LaAuGe [P6$_{3}$mc, #186], Al atom occupying a Ge lattice site, 12.5% Al
functional: r2SCAN
unit cell dimension a: 4.500 Å
c-axis lattice parameter: 8.171 Å
average distance from the dopant site to its 3 nearest neighbors: 2.553 Å
change in average atomic volume: 0.148 %

ordered MgTe$_{0.25}$Se$_{0.75}$ [R3m, #160], under -3% of biaxial strain in the (0001) plane (on the ordered crystal's own axes)
functional: PBE
unit cell dimension a: 4.197 Å
c-axis lattice parameter: 43.46 Å

HfNbC$_{2}$ [P3m1, #156], N atom occupying a C lattice site, 1 in 18
functional: PBE
unit cell dimension a: 3.197 Å
c-axis lattice parameter: 5.335 Å
average distance from the dopant site to its 8 nearest neighbors: 2.375 Å
change in average atomic volume: -0.279 %

ordered Si$_{0.75}$Ge$_{2.25}$N$_{4}$ [P1, #1]
functional: PBE
unit cell dimension a: 5.912 Å
b lattice parameter: 8.159 Å
c-axis lattice parameter: 8.164 Å

tau-Ni$_{23}$B$_{6}$, Pd atom occupying a Ni lattice site (next to 4 Ni), 1 in 23
functional: PBE
unit cell dimension a: 10.48 Å
average distance from the dopant site to its 4 nearest neighbors: 2.480 Å
change in average atomic volume: 1.252 %

Ga$_{2}$Al$_{2}$P$_{3}$As [Pmm2, #25]
functional: PBE
unit cell dimension a: 3.936 Å
b lattice parameter: 7.871 Å
c-axis lattice parameter: 5.557 Å

YScGaN$_{3}$ [P3m1, #156], Ca atom occupying a Sc lattice site, 1 in 4
functional: PBEsol
unit cell dimension a: 3.255 Å
c-axis lattice parameter: 7.739 Å
average distance from the dopant site to its 6 nearest neighbors: 2.360 Å
change in average atomic volume: 2.224 %

TaNbO$_{5}$ [Pm, #6], N atom occupying an O lattice site (next to 2 Ta), 1 in 20
functional: LDA
unit cell dimension a: 3.816 Å
b lattice parameter: 3.826 Å
c-axis lattice parameter: 6.821 Å
average distance from the dopant site to its 2 nearest neighbors: 1.974 Å
change in average atomic volume: -0.336 %

Ag$_{4}$HfS$_{4}$ [I-42m, #121], P atom occupying a S lattice site, 1 in 16
functional: PBE
unit cell dimension a: 6.108 Å
c-axis lattice parameter: 11.40 Å
average distance from the dopant site to its 5 nearest neighbors: 2.480 Å
change in average atomic volume: -0.077 %

WMoS$_{2}$Se$_{2}$ [P3m1, #156]
functional: PBE+D3(BJ)
unit cell dimension a: 3.214 Å
c-axis lattice parameter: 12.44 Å

Mg$_{3}$Au [P6$_{3}$/mmc, #194], Hg atom occupying an Au lattice site, 1 in 8
functional: PBE
unit cell dimension a: 4.720 Å
c-axis lattice parameter: 8.561 Å
average distance from the dopant site to its 11 nearest neighbors: 2.992 Å
change in average atomic volume: 0.984 %

orthorhombic CaCl$_{2}$ [Pnnm, #58], S atom occupying a Cl lattice site, 12.5% S
functional: PBEsol
unit cell dimension a: 6.049 Å
b lattice parameter: 6.466 Å
c-axis lattice parameter: 4.133 Å
average distance from the dopant site to its 3 nearest neighbors: 2.783 Å
change in average atomic volume: -1.627 %

KFeSe$_{2}$ [C2/c, #15], Co atom occupying a Fe lattice site, 1 in 8
functional: r2SCAN
unit cell dimension a: 7.355 Å
b lattice parameter: 11.75 Å
c-axis lattice parameter: 5.645 Å
average distance from the dopant site to its 4 nearest neighbors: 2.340 Å
change in average atomic volume: -0.550 %

WS$_{2}$ [Pmn2$_{1}$, #31]
functional: PBE+D3(BJ)
unit cell dimension a: 3.198 Å
b lattice parameter: 5.685 Å
c-axis lattice parameter: 11.73 Å
ρ: 7.727 g cm⁻³
mean NN distance: 2.413 Å
average spacing between neighboring layers: 5.863 Å
experiment: WS2 (molybdenite, P63/mmc): density 7.7325 g/cm³ (299 K, X-ray diffraction)

wurtzite MgS, under +1.6% of biaxial strain in the (0001) plane
functional: PBEsol
unit cell dimension a: 4.090 Å
c-axis lattice parameter: 6.291 Å

WVGe$_{4}$ [F222, #22]
functional: PBE
unit cell dimension a: 4.836 Å
b lattice parameter: 8.725 Å
c-axis lattice parameter: 8.740 Å
ρ: 9.462 g cm⁻³
mean NN distance: 2.588 Å
mean nearest-neighbour (NN) distance of tungsten for a coordination number of 10: 2.760 Å

TiTa2NbCo8 [P3m1]
functional: PBEsol
unit cell dimension a: 4.693 Å
c-axis lattice parameter: 7.622 Å

ordered ZnS$_{0.5}$Se$_{0.5}$ [P3m1, #156]
functional: PBEsol
unit cell dimension a: 3.882 Å
c-axis lattice parameter: 19.08 Å

YScInN$_{3}$ [C2/m, #12], Cd atom occupying an In lattice site (site 2 of 2), 25% Cd
functional: r2SCAN
unit cell dimension a: 10.44 Å
b lattice parameter: 4.719 Å
c-axis lattice parameter: 6.715 Å
average distance from the dopant site to its 6 nearest neighbors: 2.485 Å
change in average atomic volume: 0.556 %

Ti$_{4}$Co$_{7}$Ge$_{6}$ [Im-3m, #229], Au atom occupying a Co lattice site (4-fold site), 7.14% Au
functional: PBE
unit cell dimension a: 7.716 Å
average distance from the dopant site to its 4 nearest neighbors: 2.543 Å
change in average atomic volume: 2.292 %

SrAg$_{2}$As$_{2}$ [I4/mmm, #139]
functional: PBE
unit cell dimension a: 4.395 Å
c-axis lattice parameter: 11.75 Å
ρ: 6.633 g cm⁻³
mean NN distance: 2.817 Å
mean nearest-neighbour (NN) distance of strontium for a coordination number of 16: 3.521 Å

rutile-type ZnF$_{2}$, under +1.6% of biaxial strain in the (001) plane
functional: PBE
unit cell dimension a: 4.880 Å
c-axis lattice parameter: 3.131 Å
experiment: unstrained ZnF2 (P42/mnm): a = 4.703, c = 3.134 Å (296 K)

1T-TiS$_{2}$, P atom occupying a S lattice site, under +1.5% of biaxial strain in the (0001) plane, 1 in 18
functional: PBE+D3(BJ)
unit cell dimension a: 3.412 Å
c-axis lattice parameter: 5.424 Å
average distance from the dopant site to its 3 nearest neighbors: 2.448 Å
change in average atomic volume: -1.101 %

ordered Ga$_{0.5}$Al$_{0.5}$Sb [P-4m2, #115]
functional: PBE
unit cell dimension a: 4.394 Å
c-axis lattice parameter: 6.209 Å
ρ: 4.712 g cm⁻³
mean NN distance: 2.690 Å
mean nearest-neighbour (NN) distance of gallium for a coordination number of 4: 2.691 Å

MoReS$_{2}$Te$_{2}$ [Imm2, #44], As atom occupying a Te lattice site (next to 2 Mo and 1 Re), 12.5% As
functional: r2SCAN
unit cell dimension a: 7.066 Å
b lattice parameter: 7.358 Å
c-axis lattice parameter: 10.15 Å
average distance from the dopant site to its 3 nearest neighbors: 2.664 Å
change in average atomic volume: -0.934 %

Mg2Zn3O5 [R3m], N substituting for O (site 2 of 5), 1 in 15
functional: PBE
unit cell dimension a: 3.269 Å
c-axis lattice parameter: 39.93 Å
average distance from the dopant site to its 4 nearest neighbors: 1.984 Å
change in average atomic volume: 0.132 %

TaNbAsP [Pc, #7], Mo atom occupying a Nb lattice site, 1 in 8
functional: r2SCAN
unit cell dimension a: 4.787 Å
b lattice parameter: 4.794 Å
c-axis lattice parameter: 6.248 Å
average distance from the dopant site to its 6 nearest neighbors: 2.549 Å
change in average atomic volume: -0.610 %

Se [Pbam, #55], S at a substitutional site, 1 in 32
functional: PBE
unit cell dimension a: 4.518 Å
b lattice parameter: 8.612 Å
c-axis lattice parameter: 2.731 Å
average distance from the dopant site to its nearest neighbor: 2.225 Å
change in average atomic volume: 0.648 %

Na$_{6}$PbO$_{5}$ [I4mm, #107], Cd atom occupying a Na lattice site (4-fold site), 5.56% Cd
functional: PBE
unit cell dimension a: 7.880 Å
c-axis lattice parameter: 5.669 Å
average distance from the dopant site to its 4 nearest neighbors: 2.228 Å
change in average atomic volume: 2.030 %

HfZrMoN$_{3}$ [P3m1, #156]
functional: LDA
unit cell dimension a: 3.033 Å
c-axis lattice parameter: 16.23 Å

SnZnTe$_{2}$ [Pm, #6]
functional: PBE
unit cell dimension a: 4.707 Å
b lattice parameter: 4.398 Å
c-axis lattice parameter: 6.622 Å
cell angle beta (conventional cell): 98.74 deg

chalcopyrite AgAlTe$_{2}$
functional: LDA
unit cell dimension a: 6.206 Å
c-axis lattice parameter: 12.03 Å
ρ: 5.591 g cm⁻³
mean NN distance: 2.636 Å
minimum distance between any two atoms: 2.611 Å
experiment: a = 6.29, c = 11.83 Å (experiment)